AM05 predicts that Ga$_{4}$PAs$_{3}$ [R3m, no. 160] has a calculated smallest direct gap of 0.362 eV. In the lab, Ga4PAs3 (alloy, F-43m) shows a band gap of 1.72 eV (film, photoluminescence).
DFT (PBE) predicts that MgZn$_{3}$O$_{4}$ [I-42m, no. 121] ((100) plane strained biaxially by +0.75%) has a calculated smallest direct gap of 1.243 eV. Experiment gives Mg0.25Zn0.75O (alloy, wurtzite, P63mc) a band gap of 3.8 eV (film, 300 K, optical absorption).
DFT (PBEsol) predicts that Cd3SSe2 [R3] (+2% biaxial strain in the (0001) plane) has a calculated smallest direct gap of 0.628 eV.
PW91 gives Y$_{3}$Sc$_{2}$InN$_{6}$ [P3m1, no. 156] ((0001) plane strained biaxially by +1%) a calculated smallest direct gap of 1.105 eV.
PBE+D3(BJ) predicts that sodium tetrachloroindate (NaInCl$_{4}$) [C2/m, no. 12] has a calculated smallest direct gap of 3.233 eV.
r2SCAN meta-GGA predicts that Ca2NCl [R-3m] (-3% uniaxial strain along [0001]) has a calculated smallest direct gap of 2.596 eV.
AM05 gives wurtzite CdSe [P63mc] a calculated smallest direct gap of 0.724 eV. In experiments on it, the band gap is 1.75 eV (hexagonal).
r2SCAN meta-GGA gives cuprite (dicopper oxide) ((001) plane strained biaxially by +0.75%) a calculated smallest direct gap of 0.784 eV. In the lab, unstrained Cu2O (Pn-3m) shows a band gap of 2.0 eV (0 K).
B3LYP predicts that hafnium(IV) silicate (HfSiO$_{4}$) [F-43m, no. 216] (keeping the TiSiO$_{4}$ lattice) has a calculated smallest direct gap of 6.716 eV.
HSE06@PBE predicts that Cd2HgS2Se [Imm2] has a calculated smallest direct gap of 1.132 eV.
PBE0@PBE predicts that Ga2Al4AsPSb4 [P3m1] (-1.6% biaxial strain in the (0001) plane) has a calculated smallest direct gap of 1.399 eV.
GW (G0W0@PBE) gives Ga$_{3}$AlN$_{4}$ [P3m1, no. 156] ((0001) plane strained biaxially by +3%) a calculated smallest direct gap of 3.138 eV. Measurements on Ga3AlN4 (alloy, P63mc) find a band gap of 3.95 eV (film, 106 nm, 300 K, spectroscopic ellipsometry).
HSE06+D3(BJ) predicts that In$_{4}$PAs$_{3}$ [Cm, no. 8] has a calculated smallest direct gap of 0.385 eV.
r2SCAN meta-GGA gives Cd$_{2}$Ga$_{2}$O$_{5}$ [P-3m1, no. 164] (2 GPa) a calculated smallest direct gap of 1.391 eV.
DFT (PBEsol) gives a sheet of GeBi2SeTe3 a calculated smallest direct gap of 0.865 eV.
r2SCAN+rVV10 gives Ca2TiSnO6 [P4/mmm] a calculated smallest direct gap of 2.828 eV.
DFT-LDA predicts that Al$_{3}$PSb$_{2}$ [Imm2, no. 44] has a calculated smallest direct gap of 0.794 eV.
HSE03 predicts that Sn4HfGe3 [P3m1] has a calculated smallest direct gap of 0.412 eV.
HSE03 gives bismuth tetrathiophosphate (BiPS$_{4}$) [I-4, no. 82] (keeping the InPS$_{4}$ lattice) a calculated smallest direct gap of 1.522 eV.
RPBE+D3 predicts that In$_{2}$GaAlS$_{6}$ [P-6m2, no. 187] has a calculated smallest direct gap of 0.340 eV.
HSE06@PBE predicts that beta-NaS [P63/mmc] (+1.5% biaxial strain in the (11-20) plane) has a calculated smallest direct gap of 2.263 eV.
r2SCAN meta-GGA predicts that Li$_{3}$AgO$_{3}$ [P4$_{2}$/mnm, no. 136] has a calculated smallest direct gap of 1.692 eV.
r2SCAN meta-GGA gives SnGeSi$_{2}$O$_{8}$ [Pmmm, no. 47] ([100], [001] shear strain component = +2.25%) a calculated smallest direct gap of 2.489 eV.
PBE0@PBE predicts that aluminium oxide (Al$_{2}$O$_{3}$) [R-3, no. 148] ((0001) plane strained biaxially by +0.8%) has a calculated smallest direct gap of 8.144 eV. In experiments on unstrained Al2O3 (sapphire, R-3c), the band gap is 9.0 eV (300 K).